Crystal	Space group	Case	Functional	Remark	Result	experiment
tetragonal TcClF₃	#136	-	r2SCAN+rVV10	-	E_f -2.0 eV atom⁻¹	-
orthorhombic La₃NbS₅	#38	-	r2SCAN+rVV10	-	E_f -2.2 eV atom⁻¹	-
hexagonal Hf₂Mn₃Si	#194	(10-12) surface	r2SCAN	-	vacuum work function 3.6 eV	-
tetragonal CaRu₂O₅	#136	-	HSE06	-	mean atomic volume 12 Å³ per atom	-
monoclinic SrSmCrRuO₆	#13	-	r2SCAN	4f moments left out	maximum local moment m_max 2.27 μB; volume magnetization μ_0M 0.00 T; energy gain of the FM state over the most stable alternative spin configuration -92.8 meV per magnetic atom	-
orthorhombic Mg₂SiO₄	#36	-	HSE06	-	calculated VBM–CBM gap 6.8 eV	Mg2SiO4 (forsterite, Pnma): band gap = 8.7 eV (300 K, normal-incidence specular reflectance)
PdAs2O6	P-31m	-	HSE06	-	maximum local moment m_max 1.44 μB; volume magnetization μ_0M 0.00 T; energy gain of the FM state over the most stable alternative spin configuration -29 meV per magnetic atom	ordered moment = 1.92 μB (for Pd, 5 K, neutron powder diffraction)
hexagonal AlHf₂O₃	#194	-	r2SCAN	-	mean atomic volume 13 Å³ per atom	-
cubic ZrNbF₆	#225	-	r2SCAN	-	E_f -3.4 eV atom⁻¹	-
tetragonal Mo₂CrB₂	#127	-	r2SCAN	-	net spin moment 0.0 μB per atom	-
alpha-Al₂S₃	#169	-	r2SCAN	-	crystal density 2.28 g cm⁻³; formation energy ΔE_cp relative to the most competing phases -67 meV per atom; cohesive energy 4.45 eV atom⁻¹	density = 2.37 g/cm³, cohesive energy = 4.59 eV per atom (heats of formation)
tetragonal Mn₅PdPt₄	#83	-	r2SCAN	-	net spin moment 0.0 μB per atom	-